Simulation summary

- RbCl (100) (Fm-3m) on top of SrSi6N8 (100) (Imm2): r2SCAN+rVV10 work of separation 0.986 J/m², shortest interatomic distance across the interface 2.27 Å, interfacial dipole energy -2.61 eV
- Zr3AlN (001) (Cmcm) on top of CoSi (100) (P213): r2SCAN+rVV10 work of separation 3.53 J/m², shortest interatomic distance across the interface 2.42 Å, work function of Zr3AlN minus that of CoSi -0.757 eV
- LaPt2 (110) (Fd-3m) on top of La2O3 (110) (Ia-3): r2SCAN+rVV10 shortest interatomic distance across the interface 2.11 Å, interfacial dipole energy 2.03 eV
- I4/mcm W5Si3(110) on P3121 AlAsO4(01-12): r2SCAN+rVV10 with HSE06 band edges (remark: this method failed a lab check: a barrier's change between two metals on one substrate) n-type SBH 1.34 eV, p-type SBH 4.89 eV
- P-43m Cu3VSe4(110) on P63mc AlN(11-20): r2SCAN+rVV10 work of separation 0.942 J/m², shortest interatomic distance across the interface 1.91 Å, interfacial dipole energy -0.303 eV
- LuS (100) (Fm-3m) contact on CaSnO3 (001) (Pnma): r2SCAN+rVV10 with HSE06 band edges (remark: this method failed a lab check: a barrier's change between two metals on one substrate) n-type SBH 0.0502 eV, p-type SBH 4.16 eV
- Pm-3m Rb3AuO(110) on Fm-3m NaCl(110), fit 2: r2SCAN+rVV10 with HSE06 band edges hole barrier from Rb3AuO into NaCl 4.27 eV, electron barrier from NaCl into Rb3AuO -1.45 eV
- I4/mmm WSi2(110) on I4/mmm BaO2(001): r2SCAN+rVV10 (remark: this method failed a lab check: work of separation) work of separation 2.22 J/m²
- I4/mmm Gd2BiO2(001) on R-3 Mo3Te4(11-20): r2SCAN+rVV10 work of separation 2.03 J/m², shortest interatomic distance across the interface 3.06 Å, work function of Gd2BiO2 minus that of Mo3Te4 -1.25 eV
- Cmcm BaZnOS(010) on Fm-3m NaI(100): r2SCAN+rVV10 work of separation 0.290 J/m², shortest interatomic distance across the interface 2.86 Å, interfacial dipole energy 0.591 eV
- MgB2 (10-11) (P6/mmm) on top of Nb5Se4 (110) (I4/m): r2SCAN+rVV10 work of separation 1.48 J/m², shortest interatomic distance across the interface 2.16 Å, work function of MgB2 minus that of Nb5Se4 -0.208 eV
- monoclinic lanthanum chromium oxide (La2CrO6) [C2/c, #15]: r2SCAN+rVV10 theoretical band gap Eg 2.21 eV [measured: band gap 2.39 eV (powder, diffuse reflectance absorption edge)]
- Fm-3m Rh(111) on Fm-3m Au(111): r2SCAN+rVV10 work of separation 3.00 J/m², shortest interatomic distance across the interface 2.65 Å, work function of Rh minus that of Au 0.0731 eV
- bilayer FeNiTe4: r2SCAN+rVV10 normal stiffness Kn 99.1 GPa/nm, ks 22.6 GPa/nm, interlayer distance between facing atomic planes 2.82 Å
- P4/mbm Hf3Ge2(110) on Fm-3m LiI(110): r2SCAN+rVV10 (remark: this method failed a lab check: work of separation) work of separation 1.11 J/m²
- FeHf/a-Al2O3 gate stack: DFT (r2SCAN) (remark: a learned potential made the glass; this method failed a lab check: effective work function on HfO₂) effective work function 3.71 eV
- F-43m BAs(100) on Fm-3m CaO(100): r2SCAN+rVV10 with HSE06 band edges hole barrier from BAs into CaO 3.51 eV, electron barrier from CaO into BAs -0.0502 eV
- CoSn (0001) (P6/mmm) on top of GeSe (100) (Pnma): r2SCAN+rVV10 shortest interatomic distance across the interface 2.28 Å, interfacial dipole energy 0.563 eV
- SnSe2 on ZnPS3: r2SCAN+rVV10 interface binding energy 12.9 meV Å⁻², d_int 3.54 Å, interface dipole potential step -0.00587 eV
- NdScO3 (100) (Pnma) on a Si (110) (Fd-3m) substrate: r2SCAN+rVV10 with HSE06 band edges (remark: 4f levels left out) hole barrier from NdScO3 into Si -3.29 eV, electron barrier from Si into NdScO3 1.71 eV
- GeSi7 [P-43m]: DFT (r2SCAN) crystal density 2.73 g/cc, decomposition energy ΔEd (compound minus competing phases) 4 meV atom⁻¹, atomization energy per atom 4.57 eV per atom
- VIr3 (110) (Pm-3m) on top of Cu3VS4 (110) (P-43m): r2SCAN+rVV10 (remark: this method failed a lab check: work of separation) work of separation 2.48 J/m²
- 1L-PdSe2/1L-WSe2: HSE06 with r2SCAN's spin-orbit shift theoretical Eg(WSe2) 1.72 eV, theoretical Eg(PdSe2) 2.25 eV
- R3m KNO3(11-20) on I-42d CuGaSe2(101), fit 2: r2SCAN+rVV10 with HSE06 band edges hole barrier from KNO3 into CuGaSe2 -2.91 eV, electron barrier from CuGaSe2 into KNO3 0.777 eV
- 1L-GeS/1L-GaSe: r2SCAN+rVV10 with HSE06 band edges (remark: this method failed a lab check: barrier for holes) hole barrier from GaSe into GeS -0.881 eV
- 1L-MoSe2/1L-Bi2Se3: HSE06 with r2SCAN's spin-orbit shift theoretical Eg(Bi2Se3) 0.915 eV, theoretical Eg(MoSe2) 1.79 eV
- P63/mmc Ta2AlC(0001) on P63/mmc MoSe2(0001): r2SCAN+rVV10 (remark: this method failed a lab check: work of separation) work of separation 1.62 J/m²
- Pd (001)/YVO4 (100) stack: r2SCAN+rVV10 with HSE06 band edges n-type SBH 0.776 eV
- Cd3Nb on amorphous SiO2: r2SCAN with HSE06 band edges (remark: a learned potential made the glass; doubtful) p-type SBH 5.41 eV
- monoclinic lanthanum iridium silicide (La2Ir2Si) [C2/c, #15]: DFT (r2SCAN) theoretical band gap Eg 0.00 eV
- Fm-3m TaC(100) on Fm-3m Au(100): r2SCAN+rVV10 work of separation 2.01 J/m², shortest interatomic distance across the interface 2.27 Å, work function of TaC minus that of Au -1.39 eV
- ZrO2 (110) (P21/c) on a TiO2 (100) (P42/mnm) substrate: r2SCAN+rVV10 with HSE06 band edges hole barrier from ZrO2 into TiO2 0.132 eV, electron barrier from TiO2 into ZrO2 1.96 eV